{"compound": "Hf3Co(041)", "space_group": "Cmcm", "method": "r²SCAN", "remark": "perhaps lowered by a distortion", "E_surf [J/m^2]": 1.99}
{"compound": "α-W", "method": "r²SCAN", "magnetization M [μB per atom]": 0.00}
{"compound": "Rb4CdCl6", "space_group": "R-3c", "measured": "volume = 31.61 Å³/atom (diffraction)", "method": "r2SCAN+rVV10", "volume [Å³ per atom]": 30.9}
{"compound": "chalcopyrite LiGaTe2", "space_group": "I-42d", "system": "start: r²SCAN", "measured": "band gap = 2.31 eV (chalcopyrite)", "method": "G₀W₀@r2SCAN", "lowest direct r2SCAN+G0W0 bandgap [eV]": 3.02, "minimum direct gap minus fundamental gap from G0W0 on top of r2SCAN [eV]": 0.07}
{"compound": "La3ZnO", "space_group": "Imma", "method": "r²SCAN", "E_f [eV/atom]": -1.36}
{"compound": "NbSe2Cl2", "space_group": "P-1", "method": "evGW0", "calculated energy gap [eV]": 2.34}
{"compound": "PbSe2", "space_group": "I4/mcm", "method": "r²SCAN", "remark": "without spin-orbit coupling", "calculated energy gap [eV]": 0.05}
{"compound": "CaLu2O4", "space_group": "Pnma", "system": "interstitial I", "method": "r²SCAN", "ΔV_rel(I_i) [Å³]": 55.7, "ΔM_tot of the cell on adding one I atom [μB]": 1}